zincblende aluminum nitride (at p = 6 GPa) was studied in DFT-LDA, where its calculated band-gap energy equals 3.28 eV. Experimentally, AlN (zincblende, F-43m) at ambient pressure has a band gap of 5.34 eV. Within DFT (PBEsol), Hf3 Rh2 Ru1 (space group No. 123) (at p = 8 GPa) is found to have a calculated band-gap energy of 0.00 eV. Within HSE06 hybrid DFT, Co1 O8 Ti4 (space group No. 12) is found to have a calculated band-gap energy of 0.00 eV. Within optPBE-vdW, Ge2 Ni2 Pd1 W1 (space group No. 99) (sheared by +2.25% between the [110] and [001] axes) is found to have a calculated band-gap energy of 0.00 eV. Within HSE06 hybrid DFT, In7GaP2As6 (space group Pmm2) (+2% biaxial strain in the (001) plane) is found to have a calculated band-gap energy of 0.45 eV. Within HSE06 hybrid DFT, PdAgGa2 (space group P4/mmm) (on the lattice of PdCuGa2) is found to have a calculated band-gap energy of 0.00 eV. Within HSE06 hybrid DFT, Ca2MnBiO6 (space group C2/m) (-2.4% uniaxial strain along [010], other dimensions held) is found to have a calculated band-gap energy of 0.00 eV. Within v2-sregTM, Fe1 Ga2 Pt1 (space group No. 123) is found to have a calculated band-gap energy of 0.00 eV. Within optB86b-vdW+SOC, Fe1 Nb1 O6 Pb2 (space group No. 225) ([110] axis strained uniaxially by +1.6%) (remark: not the ground state) is found to have a calculated band-gap energy of 0.00 eV. As measured, unstrained PbFe0.5Nb0.5O3 (perovskite, Cm) has a band gap of 2.67 eV (ceramic). Cu5 Ti1 (space group No. 216) ([110] axis strained uniaxially by +1.5%) was studied in HSE06 hybrid DFT, where its calculated band-gap energy equals 0.00 eV. Hf2 Pt1 Se3 Te3 (space group No. 8) ([100] axis strained uniaxially by +1.6%) was studied in HSE06+D3, where its calculated band-gap energy equals 0.78 eV. C<sub>8</sub>H<sub>8</sub>I<sub>4</sub> (space group No. 14) ([010] axis strained uniaxially by +3%) was studied in r2SCAN+D3(BJ), where its calculated band-gap energy equals 2.66 eV. Within GLLB-SC, NaNbWO6 (space group P-421m) (+0.5% biaxial strain in the (001) plane) is found to have a calculated band-gap energy of 4.71 eV. O1 S2 Sc1 Y1 (space group No. 129) was studied in PBEsol+SOC, where its calculated band-gap energy equals 0.00 eV. Within r2SCANh, Br3 H1 Si1 (space group No. 173) (at p = 8 GPa) is found to have a calculated band-gap energy of 5.10 eV. Bi2Se2Te (space group R3m) (+1% biaxial strain in the (0001) plane) was studied in PBE0, where its calculated band-gap energy equals 1.24 eV. Experiment gives unstrained Bi2Se2Te (alloy, R-3m) a band gap of 0.25 eV (ARPES at 10-80 K).